GGA-PBE gives Nb-site Ti (Ti_Nb) in tetragonal NbAs2 [I4/mmm, No. 139] (Ti doping level: 20%) a cell length a of 3.434 Å, a lattice parameter c of 8.577 Å, a ⟨d⟩ from the doped site to its 10 NNs of 2.805 Å and a relative change in mean atomic volume of -0.543 %.
GGA-PBEsol predicts that Y-site Zr (Zr_Y) in gamma-Y2Si2O7 [P21/c, No. 14] (Zr doping level: 25%) has a cell length a of 4.689 Å, a lattice parameter b of 10.73 Å, a lattice parameter c of 5.550 Å, a ⟨d⟩ from the doped site to its 6 NNs of 2.191 Å and a relative change in mean atomic volume of -1.491 %.
GGA-PBEsol predicts that tetragonal Y3Au2 [P4/mbm, No. 127] has a cell length a of 8.046 Å and a lattice parameter c of 3.752 Å. Measurements on it find a = 8.059, c = 3.907 Å (293 K, diffraction).
GGA-PBEsol gives Ga3YN4 [P3m1] a cell length a of 3.307 Å and a lattice parameter c of 10.86 Å.
GGA-PBEsol predicts that rhombohedral ScGa2AlO6 [R3, No. 146] has a cell length a of 5.016 Å and a lattice parameter c of 13.53 Å.
r²SCAN predicts that Ti-site Zr (Zr_Ti) in orthorhombic ordered Ba0.5Sr0.5TiO3 [Amm2, No. 38] (substituted fraction x = 1/6) has a cell length a of 7.972 Å, a lattice parameter b of 5.663 Å, a lattice parameter c of 5.673 Å, a ⟨d⟩ from the doped site to its 6 NNs of 2.077 Å and a relative change in mean atomic volume of 2.792 %.
GGA-PBE gives cubic Rb2PtI6 [Fm-3m, No. 225] a cell length a of 11.54 Å. In experiments on it, a = 11.217 Å (diffraction).
r²SCAN predicts that orthorhombic GaB2N3 [Imm2, No. 44] has a cell length a of 2.734 Å, a lattice parameter b of 8.246 Å and a lattice parameter c of 3.971 Å.